Volume, by material and method

C3H7N2NaO5 (P212121). Calculations give 8.85 Å³/atom with r²SCAN+rVV10. In the lab it is 9.22 Å³/atom (100 K, diffraction).

γ-Ce3Al. Calculations give 26.36 Å³/atom with r²SCAN. Measurements give 28.43 Å³/atom (diffraction).

Li2Ba5W3O15 (P63mc). Calculations give 13.49 Å³/atom with r²SCAN+rVV10 and 13.7 Å³/atom with r²SCAN. Experiment gives 13.64 Å³/atom (diffraction).

Cs2AgInCl6 double perovskite. Calculations give 29.08 Å³/atom with r²SCAN, 29.81 Å³/atom with HSE, 29.11 Å³/atom with PET-MAD-S 1.6 (machine-learned potential), 29.65 Å³/atom with revPBE+D3(BJ), 27.98 Å³/atom with GGA-PBEsol, 29.74 Å³/atom with PBE0, 30.23 Å³/atom with GGA-PBE and 31.44 Å³/atom with B3LYP. In the lab it is 28.68 Å³/atom (213 K, diffraction).

ErRhSn (P-62m). Calculations give 20.44 Å³/atom with r²SCAN and 20.86 Å³/atom with GGA-PBE. Measurements give 20.32 Å³/atom (diffraction).

BaMgGe (P4/nmm). Calculations give 28.83 Å³/atom with HSE12+SOC, 28.9 Å³/atom with HSE, 28.77 Å³/atom with r²SCAN, 29.16 Å³/atom with GGA-PBE, 26.85 Å³/atom with LDA, 27.78 Å³/atom with GGA-PBEsol, 28.31 Å³/atom with rev-vdW-DF2 and 28.84 Å³/atom with HSE12. Experiment gives 28.42 Å³/atom (diffraction).

Na14Mn2O9 (P-3). Calculations give 14.83 Å³/atom with PBE+U, 14.04 Å³/atom with r²SCAN and 14.12 Å³/atom with r²SCAN+U. Measurements give 14.41 Å³/atom (diffraction).

BaTeO3 (P21/m). Calculations give 18.13 Å³/atom with GGA-PBEsol, 18.01 Å³/atom with HSEsol, 18.88 Å³/atom with HSE, 19.83 Å³/atom with B3LYP, 18.24 Å³/atom with WC, 19.43 Å³/atom with GGA-PBE, 17.44 Å³/atom with PBEsol+D3(BJ) and 18.84 Å³/atom with PBE0. In the lab it is 18.76 Å³/atom (diffraction).